| Crystal | Symmetry | Method | Calculated bandgap [eV] | experiment |
|---|---|---|---|---|
| Ga2PAs | Cm | GW (G₀W₀@PBEsol) | 1.61 | Ga2PAs (alloy, F-43m): band gap = 2.0 eV (300 K) |
| monoclinic In3BAl2N6 | Cm | PBE | 0.86 | - |